Simulation summary

zinc-blende BP in F-43m / PBE+D4 / volume: 11.4 Å³/atom; vs expt.: volume = 11.68 Å³/atom (diffraction)
Nb2AlC MAX phase in P63/mmc / r2SCAN meta-GGA / volume: 14.5 Å³/atom